With PBE, we obtain for the (110) surface of tetragonal Ti$_2$MnCo [P4/mmm] (4.2 Å film) a net magnetic moment of 0.38 μB/atom.
With PBEsol, we obtain for cubic iron [Fm$\bar{3}$m] (remark: doubtful) a net magnetic moment of 0.09 μB/atom. In the lab, Fe (bcc, Im-3m) shows a saturation moment per atom of 2.2 μB.
Calculations on the (11-20) surface of RuCoNi [P3m1] (3.8 Å film) with PBEsol yield a net magnetic moment of 0.81 μB/atom.
Calculations on a (100) surface slab of titanium monosilicide (about 7 Å thick, with V for the outermost Ti) with LDA yield a net magnetic moment of 0.00 μB/atom.
Calculations on hcp nickel [P6$_3$/mmc] with PBEsol yield a net magnetic moment of 0.64 μB/atom. As measured, Ni (fcc, Fm-3m) has a saturation moment per atom of 0.606 μB (0 K).
With PBEsol, we obtain for a (100) surface slab of RhCo (about 8 Å thick ({0001} on the underlying hexagonal axes), with Al for the outermost Co) a net magnetic moment of 0.55 μB/atom.
With PBEsol, we obtain for the (11$\bar{2}$0) surface of rhombohedral copper chromium disulfide [R3m] (5.2 Å film) a net magnetic moment of 0.75 μB/atom.
With WC, we obtain for a (100) film of NbMnGe4 (about 8 Å thick ({001} on the underlying tetragonal axes), with Pb for the outermost Ge) a net magnetic moment of 0.36 μB/atom.
With PW91, we obtain for the (110) surface of L10 NiFe [P4/mmm] (10.5 Å film) a net magnetic moment of 1.70 μB/atom.
Calculations on tetragonal FeNi$_2$GaN [P4/mmm] with PBE yield a net magnetic moment of 0.41 μB/atom.
With HSE06, we obtain for a 2D sheet of ordered VTa$_{0.5}$Nb$_{0.5}$As$_2$Br$_2$ a net magnetic moment of 0.33 μB/atom.
With PBEsol, we obtain for the (11$\bar{2}$0) surface of NiAs-type chromium monotelluride (4.0 Å film) (remark: doubtful) a net magnetic moment of 1.98 μB/atom.
With PBE, we obtain for the (100) surface of GdRuPdSi2 [I-4m2] (8.2 Å film) a net magnetic moment of 1.41 μB/atom.
Calculations on tetragonal FeNiO$_2$ [P4/mmm] with PW91 yield a net magnetic moment of 1.50 μB/atom.
Calculations on trigonal CrPtTe$_2$ [P$\bar{3}$m1] with PBE yield a net magnetic moment of 0.78 μB/atom.
With PBEsol+U, we obtain for the (001) surface of rutile-type manganese(II) fluoride (5.0 Å film) (remark: not the ground state) a net magnetic moment of 1.67 μB/atom.
With PBEsol, we obtain for a (110) surface slab of CoFe (about 12 Å thick, with Ru for the outermost Fe) a net magnetic moment of 2.05 μB/atom.
Calculations on the (110) surface of cubic InCo [Pm$\bar{3}$m] (4.3 Å film) with PBEsol (remark: doubtful) yield a net magnetic moment of 0.57 μB/atom.
With r2SCAN, we obtain for Co2PtNi [Cmmm] a net magnetic moment of 1.23 μB/atom.
Calculations on a 2D sheet of trigonal nickel gallium sulfide [P$\bar{3}$m1] (2 layers) with vdW-DF-cx (remark: doubtful: the smearing may have much effect on the result) yield a net magnetic moment of 0.21 μB/atom.
Calculations on trigonal Rb$_2$ZnNiCl$_6$ [P$\bar{3}$m1] with LDA yield a net magnetic moment of 0.20 μB/atom.
Calculations on the (001) surface of tetragonal AgPdMn$_2$As$_2$ [P$\bar{4}$m2] (6.5 Å film) with PBEsol (remark: not the ground state) yield a net magnetic moment of 1.49 μB/atom.
With PBEsol, we obtain for the (001) surface of monoclinic MnFeGaAs [P2$_1$] (14.1 Å film) a net magnetic moment of 0.94 μB/atom.
With PBEsol, we obtain for the (0001) surface of hcp gadolinium (8.5 Å film) a net magnetic moment of 7.85 μB/atom.